cubic perovskite cesium lead bromide, under biaxial strain of +2% in the (111) plane / SCAN / cell volume per atom 42.0 Å³/atom; vs lab value: unstrained CsPbBr3 (Pm-3m): volume 40.45 Å³/atom (diffraction)
FeNiTi<sub>2</sub>O<sub>6</sub> in R3, #146, under biaxial strain of +1% in the (0001) plane / PBE / magnetic moment per atom 0.60 Bohr magnetons per atom
MgSnSiO5 in Amm2, +2.4% uniaxial strain along [001], other dimensions held / HSE06 / calculated band gap 3.85 eV
Ca<sub>2</sub>FeO<sub>3</sub>Cl, two-dimensional (2D) nanosheet, +1% equibiaxial in-plane strain / PBE / avg. NN distance r<sub>NN</sub> 2.201 angstrom / thickness t measured between outermost atomic centres 11.81 angstrom / shortest Fe nearest-neighbour distance 1.921 angstrom / d<sub>max</sub> from Fe to its first coordination shell 1.946 angstrom
CuAu-ordered InGaSb<sub>2</sub>, under biaxial strain of -1.5% in the (110) plane / HSEsol (remark: doubtful: the step to a band edge, which was taken from another method's bands, may not hold here) / calculated band gap 0.00 eV; vs lab value: unstrained Ga0.5In0.5Sb (alloy, F-43m): band gap 0.34 eV
In2Al3As5 in R3m, +1% biaxial strain in the (0001) plane / PET-OMAD-S+D3(BJ) (machine-learned potential) / elastic strain energy 1.999 meV atom⁻¹ / mean biaxial stress (tension positive) 1.306 GPa
CdZnO<sub>2</sub> in P-4m2, #115 / optB88-vdW (remark: without LO-TO splitting) / top zone-centre optical mode 484 cm⁻¹
LiAuCuIn in F-43m, #216 / PET-OMat-S (machine-learned potential) / frequency of the lowest Γ-point optical mode (negative values denote imaginary frequencies) 89.34 cm⁻¹
MgCoO<sub>2</sub> in Pmmm, #47, under biaxial strain of -1% in the (100) plane / rigid-ion Morse (force field) / elastic strain energy 2.015 meV atom⁻¹ / mean biaxial stress (tension positive) -3.427 GPa
NbAlN<sub>2</sub> in P-3m1, #164, under biaxial strain of +1.2% in the (0001) plane / MACE-MPA-0 (machine-learned potential) / elastic strain energy 5.427 meV atom⁻¹ / mean biaxial stress (tension positive) 7.117 GPa
rocksalt cesium fluoride / r2SCAN / cell volume per atom 27.2 Å³/atom; vs lab value: volume 27.11 Å³/atom (diffraction)
Sc<sub>2</sub>AlP<sub>3</sub> in Immm, #71 / PBE / formation energy from the elements -1.04 eV/atom
niobium dioxide (NbO<sub>2</sub>) in I4<sub>1</sub>/amd, #141 / PBEsol / cell volume per atom 11.6 Å³/atom; vs lab value: NbO2 (I41/a): volume 11.72 Å³/atom (diffraction)
SrMnCu<sub>8</sub>Ga<sub>4</sub> in I4/mcm, #140 / PBE / magnetic moment per atom 0.00 Bohr magnetons per atom
Ti7NbC4 in R3m / rev-vdW-DF2 / calculated band gap 0.00 eV
rubidium trisulfide (Rb<sub>2</sub>S<sub>3</sub>) in Cmc2<sub>1</sub>, #36, under biaxial strain of +0.5% in the (100) plane / GLLB-SC / m<sub>e</sub>* 0.75 mₑ
WAsBr, two-dimensional (2D) nanosheet, +2% equibiaxial in-plane strain / PBEsol (remark: doubtful) / VBM depth below vacuum 5.91 eV
Ag4SeTe in Pc / PBEsol (remark: doubtful: the gap is so narrow that the bands may be crossed or inverted) / calculated minimum vertical band gap 0.272 eV
Ti<sub>2</sub>NbN<sub>3</sub> in Immm, #71, under biaxial strain of +2% in the (100) plane / PBEsol / calculated band gap 0.00 eV
SnSi3O8 in C2/m, +0.5% biaxial strain in the (100) plane / SevenNet-0 (machine-learned potential) / elastic strain energy 0.670 meV atom⁻¹ / mean biaxial stress (tension positive) 2.388 GPa
B-type Sc2O3 in C2/m, +4.5% uniaxial strain along [001], other dimensions held / rigid-ion Morse (force field) / elastic strain energy 27.02 meV atom⁻¹ / axial stress under uniaxial loading (tensile positive) 15.99 GPa
Ta3Nb3Ru2C4 in P-3m1, +2% uniaxial strain along [1-100] / PBE / cell volume per atom 13.2 Å³/atom
ScBN2 in P3m1 / PBE (remark: doubtful) / m<sub>e</sub>* 0.94 mₑ
HfPb<sub>5</sub>C<sub>3</sub>Ge<sub>3</sub> in P3m1, #156 / PET-OMat-S (machine-learned potential) / formation energy from the elements 0.94 eV/atom